Crystal  Space group  Case  Theory  Remark  Result  experimental value
Al3PAs2  P3m1  -  GW (G₀W₀@PBE)  -  calculated bandgap energy 2.02 eV  -
TiSnSe4  P2/m  -  DFT-LDA  doubtful: it includes the strain energy of another functional's geometry  enthalpy of formation -0.67 eV per atom  -
silver tantalate (AgTaO3)  R-3c  -  DFT (PBEsol)  -  cell volume per atom 12.0 Å3/atom  AgTaO3 (R3c): volume 12.10 Å³/atom (diffraction)
Ru4Pt  P-3m1  -  DFT (PBE)  -  enthalpy of formation 0.00 eV per atom  -
Sr5Co5In  P-6m2  -  DFT (PBE)  -  magnetic moment 0.60 μB per atom  -
ordered SnW0.5Mo0.5S4  Pmm2  -1.5% [100] uniaxial strain  r²SCAN+rVV10  -  calculated bandgap energy 0.00 eV  -
LiPSe2  Cc  -  HSE06@PBE  -  calculated bandgap energy 1.46 eV  -
Pt3PdGeSi3  Pm  (100) in-plane biaxial strain of -1.5%  vdW-DF2  -  density of electronic states g(E) within roughly 0.2 eV on either side of the Fermi level 0.296 states/eV per atom; strain-induced change in total energy 3.402 meV/atom; average of the two in-plane principal stresses (tension taken as positive) -2.281 GPa  -